1. PbSnSeTe in P2/m, neutral Sn vacancy, 32-atom cell: DFT (r2SCAN) mean outward shift of the defect site's first shell of neighbours 0.103 Å, largest shift of a host atom 0.314 Å
2. CClGd₂ in R-3m, No. 166: DFT-PBEsol lattice constant a 3.646 Å, lattice constant c 20.04 Å, density 7.817 g/cm³, mean distance to the nearest neighbour 2.589 Å, shortest distance between two atoms 2.475 Å [measured: a = 3.69, c = 20.308 Å (X-ray powder diffraction)]
3. AsBaPRu₂ in I4mm, No. 107, As-site Ge (GeAs), 1/5 substitution: MACE-MPA-0 (machine-learned potential) substitution energy 0.63 eV
4. Cu₄GeHg₂S₈Sn in Amm2, No. 38: PBEsol+D3(BJ) (remark: doubtful: it includes the strain energy of another functional's geometry) energy of mixing from Cu2HgSnS4 and Cu2HgGeS4 in the I-42m structure 3.819 meV/atom